First-principles data

Li3As (Fm-3m, No. 225), (110) surface plane, 19.5-Å-thick slab by PBE -> ionization energy 3.92 eV
Ge2SSe (P21/m, No. 11), atomically thin sheet, 1-layer-thick film by SCAN -> ionization energy 4.79 eV; vs experimental value: Ge2SSe (alloy, Pnma): ionisation energy = 5.6 eV (XPS)